With r2SCAN, we obtain for Ba2ZnAuScO3 (P4/nmm) a net magnetization of 0.00 μB per atom.
Calculations on Ag11V12O36 (C2) with r2SCAN+U (remark: the magnetic order is undecided) yield a net magnetization of 0.02 μB per atom.
With r2SCAN+rVV10, we obtain for (H3O)8HgSn3Cl24·32H2O (P-1) (remark: the magnetic order is undecided) a net magnetization of 0.01 μB per atom.
With PBE0, we obtain for EuLu6ZrMo12O48 (P1) (remark: the magnetic order is undecided) a net magnetization of 0.10 μB per atom.
Calculations on MnSn(BO3)2 (R-3) with r2SCAN+U yield a net magnetization of 0.00 μB per atom. In the lab, MnSn(BO3)2 (R-3) shows a saturation moment per atom of 0.502 μB (powder, in a saturating field, 1.8 K, saturation magnetization in fields up to 14 T).
Calculations on Y2NiZn (Amm2) with r2SCAN yield a net magnetization of 0.00 μB per atom.
Calculations on KNaLa2TiVO8 (P4mm) with r2SCAN yield a net magnetization of 0.00 μB per atom.
Calculations on HfPd2 (P6_222) with r2SCAN+rVV10 yield a net magnetization of 0.00 μB per atom.
Calculations on MnReAsO7 (P-3) with r2SCAN+U+rVV10 yield a net magnetization of 0.00 μB per atom.
With r2SCAN+rVV10, we obtain for Cd14SnSe16 (Cm) a net magnetization of 0.00 μB per atom.
Calculations on Ba7Pt5 (C2/m) with r2SCAN yield a net magnetization of 0.00 μB per atom.
Calculations on La4Os12Ir3As49 (R-3) with r2SCAN yield a net magnetization of 0.00 μB per atom.
Calculations on KYMgCdSeS3 (R3m) with r2SCAN+rVV10 yield a net magnetization of 0.00 μB per atom.
With r2SCAN+rVV10, we obtain for Sn(SeO4)F2 (P4/n) a net magnetization of 0.00 μB per atom.
Calculations on InSi54As18 (P-3m1) with r2SCAN yield a net magnetization of 0.00 μB per atom.
With r2SCAN+rVV10, we obtain for SrCaNi (P2_1/m) a net magnetization of 0.00 μB per atom.
Calculations on Zn8Ga2O11 (P-3m1) with r2SCAN yield a net magnetization of 0.00 μB per atom.
With r2SCAN, we obtain for Al17P18H3 (R3m) a net magnetization of 0.00 μB per atom.
Calculations on ScHf (P-6m2) with r2SCAN yield a net magnetization of 0.00 μB per atom.
With HSE06, we obtain for MoGaAl (Cmcm) a net magnetization of 0.00 μB per atom.
With r2SCAN, we obtain for CoNi2OsRh2IrPt3 (P4mm) (remark: the magnetic order is undecided) a net magnetization of 0.00 μB per atom.
With r2SCAN, we obtain for SrAl2C2 (Fddd) a net magnetization of 0.00 μB per atom.
With r2SCAN, we obtain for Mo2SiSe4S2 (P2_1/c) a net magnetization of 0.00 μB per atom.
With r2SCAN, we obtain for NiSi4B28As30 (R3m) a net magnetization of 0.00 μB per atom.